crystal & space group & case & theory & remark & result & observed \\
\hline
BaGd2CuO5 & Pnma & - & revPBE & - & m$_{spin}$(Gd) 6.81 Bohr magnetons; m$_{spin}$(Cu) 0.54 Bohr magnetons & - \\
diniobium carbide (Nb$_2$C) & Pnma & - & r2SCAN meta-GGA & - & length of lattice vector a 10.973 Å; unit-cell edge length b 3.093 Å; c 4.976 Å & - \\
hexagonal GaPtMn & P6$_3$/mmc & - & optB88-vdW & in its own antiferromagnetic order & magnetization M 0.00 Bohr magnetons per atom & saturation moment per atom = 0.8767 μB (Ni2In type, powder, 4 K, VSM magnetometry) \\
Cs2Cd3Te4 & Ibam & - & r2SCAN-L & - & theoretical smallest direct gap 2.02 eV & band gap = 2.45 eV (direct) \\
rock-salt calcium sulfide & - & - & DFT (PBE) & - & static dielectric constant 12.2 & static permittivity = 9.3 \\
α-titanium silicon carbide & - & - & RPBE & - & V/N 12.3 Å^3/atom & volume = 11.96 Å³/atom (diffraction) \\
half-Heusler NiYSb & - & - & r2SCAN0 & - & formation energy -1.09 eV/atom & - \\
α-NaFeO2-type BiKSe$_2$ & - & - & SCAN & - & length of lattice vector a 4.271 Å; c 22.977 Å & a = 4.264, c = 23.029 Å (298 K, diffraction) \\
Na3WO4Cl & P4/nmm & - & vdW-DF3-opt2 & - & formation energy -2.23 eV/atom & - \\
CsCl-type thallium bromide & Pm$\bar{3}$m & on the r2SCAN+rVV10 structure & DFT (PBEsol) & on the structure from r²SCAN+rVV10 & high-frequency dielectric constant 6.44 & electronic permittivity = 5.4 (table mostly at 300 K) \\
KSb$_5$S$_8$ & Pc & - & r2SCAN+rVV10 & - & theoretical electronic band gap 1.77 eV & optical gap = 1.82 eV (crystalline) \\
Nb$_2$K$_4$S$_{11}$ & Pca2$_1$ & - & BEEF-vdW & - & theoretical smallest direct gap 1.48 eV & - \\
Na$_6$Si$_3$OS$_8$ & P2$_1$/c & - & SCAN & - & formation energy -1.39 eV/atom & - \\
211 MAX phase AlTa$_2$C & - & - & r2SCAN meta-GGA & - & formation energy -0.59 eV/atom & - \\
Li2In2GeSe6 & Cc & - & r2SCAN+D3 & - & V/N 25.7 Å^3/atom & volume = 25.68 Å³/atom (296 K, diffraction) \\
cobalt triantimonide skutterudite & - & - & DFT (PBEsol) & - & formation energy -0.21 eV/atom & formation enthalpy = -67 kJ/mol (skutterudite) \\
nickel orthotellurate (Ni$_3$TeO$_6$) & R3 & on the r2SCAN+U structure & TASK & - & theoretical electronic band gap 2.09 eV & optical gap = 2.6 eV (roughly, the onset of strong interband transitions, at 4.2 and 300 K, from optical transmittance, on a single crystal) \\
NaCl-type ytterbium monoselenide & - & - & r2SCAN0 & - & V/N 26.2 Å^3/atom & volume = 26.09 Å³/atom (diffraction) \\
palladium (Pd) & Fm$\bar{3}$m & - & r2SCAN meta-GGA & - & orientation-averaged shear modulus G 57.0 GPa; isotropic Young's modulus 155 GPa; C$_{11}$ 232 GPa; C$_{12}$ 157 GPa; C$_{13}$ 157 GPa; C$_{33}$ 232 GPa & shear modulus = 43.44 GPa (fcc (A1)), Young's modulus = 117 GPa (99.5% purity), C11 = 227.1 GPa (cubic, single crystal), C12 = 176 GPa (cubic, single crystal, 298 K, adiabatic) \\
indium(I) bromide (InBr) & Cmcm & - & vdW-DF2 & - & V/N 38.3 Å^3/atom & volume = 32.67 Å³/atom (diffraction) \\
chalcopyrite cadmium germanium phosphide & - & on the r2SCAN structure & LAK & - & theoretical smallest direct gap 1.69 eV & band gap = 1.8 eV \\
zinc-blende aluminum nitride & - & - & vdW-DF2 & - & length of lattice vector a 4.440 Å & a = 4.38 Å (zincblende, metastable polytype) \\
α-cesium antimony chloride & P321 & - & r2SCAN+rVV10 & - & theoretical electronic band gap 2.44 eV & optical gap = 2.86 eV (single crystal, 295 K, UV-vis absorption edge) \\
filled skutterudite Fe$_4$LaSb$_{12}$ & - & - & r2SCAN+D4 & - & C$_{33}$ 196 GPa; C$_{44}$ 54.9 GPa; C$_{66}$ 54.9 GPa & - \\
tetragonal Na3PS4 & P-421c & - & DFT-LDA & without LO-TO splitting & highest phonon wavenumber at q = 0 (without LO–TO splitting) 556 cm-1 & highest zone-centre phonon = 570 cm⁻¹ (powder, 100 K, Raman) \\
PbVO3Cl & Pnma & - & r2SCAN+rVV10 & - & V/N 15.6 Å^3/atom & - \\
zinc-blende copper(I) chloride & - & - & HSE06+D3 & - & B$_0$ 55 GPa & bulk modulus = 38.1 GPa (powder, high-pressure neutron diffraction) \\
hexagonal La2O3 & P-3m1 & - & r2SCAN0 & - & theoretical smallest direct gap 6.39 eV & La2O3 (C-form, Ia-3): optical gap = 5.6 eV (film, onset of strong absorption, UV absorption edge) \\
KBOC (K$_3$B$_6$O$_{10}$Cl) & R3m & - & vdW-DF-cx & - & length of lattice vector a 10.113 Å; c 8.836 Å & a = 10.075, c = 8.864 Å (296 K, diffraction) \\
La2S3 & Pnma & - & B3LYP & - & formation energy -2.51 eV/atom & formation enthalpy = -1287 kJ/mol (orthorhombic) \\
tetragonal bismuth oxybromide & - & - & LAK & - & V/N 22.6 Å^3/atom & volume = 20.64 Å³/atom (diffraction) \\
chalcostibite copper antimony disulfide & - & - & SCAN & - & V/N 20.9 Å^3/atom & volume = 20.70 Å³/atom (diffraction) \\